First-principles data

We ran DFT (r2SCAN) on Zr2TiPb3O9 in Cmmm (at 12 GPa) and found that its volume is 12.9 Å³ per atom.
We ran DFT (PBE) on Tl3AsSe2S in Cm (-0.8% uniaxial strain along [001]) and found that its mean electron effective mass is 0.53 electron masses.
We ran DFT (PBE) on TlAlPt4P3I3 in P3m1 (remark: doubtful: it relaxed to a cell whose proportions differ from the given one's by over 8%) and found that its volume is 24.0 Å³ per atom.
We ran DFT (PBE) on TiWV2O8 in Pm and found that its formation energy is -2.44 eV per atom.
When BiPd2La2 in P4/mbm is calculated with PET-MAD-S 1.6 (machine-learned potential) (remark: without LO-TO splitting), the highest zone-center phonon frequency is 147 cm⁻¹.
When SnInAg6 in P4/mmm (-4.5% biaxial strain in the (001) plane) is calculated with MACE-MPA-0 (machine-learned potential), the energy relative to the unstrained cell is 18.04 meV/atom and the mean in-plane stress, positive in tension is -3.899 GPa.
We ran PBE+U on Zn4Fe2K2O7 in P42/mnm and found that its volume is 13.7 Å³ per atom.
When β-NaS in P63/mmc (-0.5% uniaxial strain along [0001]) is calculated with DFT (PBE) (remark: doubtful), the static dielectric constant is 8.1.
We ran DFT (PBEsol) on InBN2 in P3m1 (on the lattice of GaBN2) (remark: without LO-TO splitting) and found that its highest zone-center phonon frequency is 1395 cm⁻¹.
We ran DFT (PBEsol) on Li2NiIn in F-43m and found that its volume is 14.3 Å³ per atom.
We ran DFT (PBE) on Cd2SSe in C2/m and found that its calculated smallest direct gap is 0.456 eV.
When AlInO3 in Pm-3m (on the lattice of YAlO3) is calculated with DFT (PBE), the density of states within about 0.2 eV of the Fermi level is 0.266 states/eV per atom, the shear modulus (Hill average) is 81.67 GPa, the Young's modulus (Hill average) is 212.8 GPa, the elastic constant C11 is 265.8 GPa, the elastic constant C12 is 136.4 GPa and the elastic constant C44 is 95.42 GPa.
When MoSi3C4 in P3m1 is calculated with DFT (PBEsol), the density of states within about 0.2 eV of the Fermi level is 0.261 states/eV per atom.
When GaAl2N3 in P3m1 (+0.75% biaxial strain in the (10-10) plane) is calculated with HSE06@PBE, the calculated smallest direct gap is 4.192 eV. In experiments on GaAl2N3 (alloy, P63mc), the band gap is 4.87 eV (film, optical transmittance and reflectance).
We ran WC on anatase-type SnO2 in I41/amd (at 9 GPa) and found that its mean electron effective mass is 0.22 electron masses. Measurements on SnO2 (P42/mnm) at ambient pressure find an electron mass of 0.3 m_e (density-of-states).
We ran WC on Ni6PtMn in Fm-3m (remark: doubtful: it includes the strain energy of another functional's geometry) and found that its formation energy is -0.08 eV per atom.